We ran DFT (PBEsol) on AgBa₂O₄Y (P4/mmm) (at 20 GPa) and found that its V/N is 16.7 Å³ per atom. We ran DFT (r2SCAN) on Fe₂TaTi₅ (P4̄m2) and found that its V/N is 14.9 Å³ per atom. When CoCu₆Nb₂Ti (P4mm) is calculated with DFT (PBEsol), the V/N is 13.0 Å³ per atom. We ran DFT (r2SCAN) on V4TiC5 (R-3m) (+1% biaxial strain in the (0001) plane) and found that its V/N is 9.3 Å³ per atom. We ran DFT (PBEsol) on Lu (P6₃/mmc) (-1.5% uniaxial strain along [11-20]) and found that its V/N is 27.3 Å³ per atom. Experiment gives unstrained Lu (P63/mmc) a volume of 29.50 Å³/atom (diffraction). When Nb₂PtV (P4₂/mmc) (spins alternating (100) planes) is calculated with DFT (PBEsol), the V/N is 15.9 Å³ per atom. We ran hybrid DFT (HSE06) on Pb₂Sb₄SiSn (I4̄) and found that its V/N is 27.7 Å³ per atom. When GaSbSc₂ (Cmcm) is calculated with hybrid DFT (HSE06), the V/N is 22.8 Å³ per atom. When CH₆BF₄N₃ (R3m) (at 1 GPa) is calculated with PET-OMat-S+D3(BJ) (machine-learned potential), the V/N is 8.7 Å³ per atom. Experimentally, CH6BF4N3 (R3m) at ambient pressure has a volume of 9.73 Å³/atom (diffraction). We ran hybrid DFT (HSE06) on Sc4SbTe4 (C2/m) (+1% uniaxial strain along [001]) and found that its V/N is 27.8 Å³ per atom. We ran r²SCAN+rVV10 on NbTe₂ (P6₃/mmc) and found that its V/N is 26.9 Å³ per atom. Measurements on NbTe2 (C2/m) find a volume of 26.20 Å³/atom (diffraction). We ran PET-OMat-S (machine-learned potential) on SnSi8C (R3m) (-1.6% uniaxial strain along [11-20]) and found that its V/N is 19.4 Å³ per atom. We ran DFT (PBEsol) on Hf₂Ru₆Sc₃Ta (Cmmm) and found that its V/N is 16.0 Å³ per atom. We ran SevenNet-l3i5 (machine-learned potential) on PtPd2Zn6 (C2/m) (-2.25% biaxial strain in the (001) plane) and found that its V/N is 14.5 Å³ per atom. When Al₂Ir₂MnZnZr₂ (Fmm2) is calculated with MACE-MPA-0 (machine-learned potential), the V/N is 15.8 Å³ per atom. When Mo₂O₈Zr (C2/m) (+0.8% uniaxial strain along [001]) is calculated with r²SCAN+D3(BJ), the V/N is 14.6 Å³ per atom. In experiments on unstrained Mo2O8Zr (C2/c), the volume is 13.00 Å³/atom (diffraction). When AgAlO₆Zr₂ (Pmm2) is calculated with SevenNet-l3i5+D3(BJ) (machine-learned potential), the V/N is 13.5 Å³ per atom. We ran DFT (r2SCAN) on Ag10Te4SeS (C2) (at 3 GPa) and found that its V/N is 24.0 Å³ per atom. When RuZn₇ (Fm3̄m) (-2% uniaxial strain along [001]) is calculated with DFT (PBEsol), the V/N is 13.5 Å³ per atom. We ran CHGNet 0.3.0 (machine-learned potential) on C₃Ge₃Sn₄ (R3m) (at 10 GPa) and found that its V/N is 17.4 Å³ per atom. We ran DFT (PBEsol) on AlInIr₂ (P3̄m1) and found that its V/N is 15.1 Å³ per atom. We ran optPBE-vdW on AuNaS₂ (C2/m) and found that its V/N is 23.3 Å³ per atom. We ran Tersoff (force field) on GeSi₅ (P3m1) (-2.4% uniaxial strain along [11-20]) and found that its V/N is 20.2 Å³ per atom. We ran hybrid DFT (HSE06) on Hg₂SSe₃Zn₂ (R3m) and found that its V/N is 25.4 Å³ per atom. When NbSi₂Zr₃ (Cmcm) is calculated with PET-OMAD-S (machine-learned potential), the V/N is 18.0 Å³ per atom. When LaNi4Co (Cmmm) is calculated with DFT (PBEsol), the V/N is 13.7 Å³ per atom. We ran DFT (PBEsol) on AuIF6 (Immm) and found that its V/N is 21.1 Å³ per atom. We ran DFT (r2SCAN) on InSb (Pmna) (+3% uniaxial strain along [001]) and found that its V/N is 28.5 Å³ per atom. In experiments on unstrained InSb (F-43m), the volume is 33.98 Å³/atom (diffraction). We ran PET-OMat-S (machine-learned potential) on Li₁₄N₆O₃P₂ (P3̄) (+2.4% biaxial strain in the (0001) plane) and found that its V/N is 9.3 Å³ per atom. We ran PET-OMat-S+D3(BJ) (machine-learned potential) on Br₂Cl₂Ge (C2/c) (at 1.5 GPa) and found that its V/N is 27.9 Å³ per atom. When FeSe₂Tl₂ (Ibam) is calculated with PET-OMat-S (machine-learned potential) (remark: not the ground state), the V/N is 29.4 Å³ per atom. We ran MACE-MPA-0+D3(BJ) (machine-learned potential) on AsBa₂Bi₂Ca₂PZn₂ (Cm) and found that its V/N is 28.5 Å³ per atom.